DFT results

crystal  space group  lab value  theory  remark  volume [Å³/atom]
RhIrW2  I4/mmm, no. 139  -  PET-OMat-S (machine-learned potential)  -  15.1
Ga3AlIn6P2As8  C2, no. 5  -  PBEsol  -  25.4
Al6Ag  R-3m, no. 166  -  EAM (force field)  -  16.6
Ga2TiZr2  P4/mbm, no. 127  -  PBEsol  -  18.4
BiAcKCsTe4  P2/m, no. 10  -  r2SCAN  -  42.7
Bi5SbS4Te5  Cm, no. 8  -  r²SCAN+D3(BJ)  -  30.9
PbSnGa6Pt4Ba4  P1, no. 1  -  PBEsol  -  24.0
VH4O2Cl2  C2/m, no. 12  -  AM05  not the ground state  12.6
Ga4Ag2Sc3  C2/m, no. 12  -  PBEsol  -  17.7
Pt2ZrScLa  F222, no. 22  -  MS-B86bl  -  23.1
Ti2ScCa2BaO9  P-3m1, no. 164  -  SevenNet-0 (machine-learned potential)  -  12.9
Ru3Zr3Ge2Si  P-62m, no. 189  -  PBEsol  -  15.9
Al2W  Fmmm, no. 69  -  PBEsol  -  15.1
ZnNi4O5  C2/m, no. 12  -  r2SCAN  not the ground state  9.3
La10Co2InSn  I4/mmm  -  SG4  -  28.0
Al5CuCo  R3m, no. 160  -  MACE-MPA-0 (machine-learned potential)  -  14.4
Sc3Y3AsS5  Cm, no. 8  -  PET-MAD-S 1.6 (machine-learned potential)  -  20.0
Cu4CaP2  P2/m, no. 10  -  PET-OMat-S (machine-learned potential)  -  14.5
Mg3Zn3S5Se  Cm  -  PBEsol  -  21.4
ordered Ta0.75Nb0.25Pt2  Immm, no. 71  -  r2SCAN  -  16.2
Co4NbTi3Si4  Pm, no. 6  -  HSE06  -  14.3
VAgK2S4  Fddd, no. 70  volume = 26.18 Å³/atom (diffraction)  PBEsol  -  25.2
Ag2GeSbS4  Pmn21, no. 31  -  r2SCAN  -  22.6
FeSc2C2  C2/m, no. 12  -  SevenNet-l3i5 (machine-learned potential)  -  13.3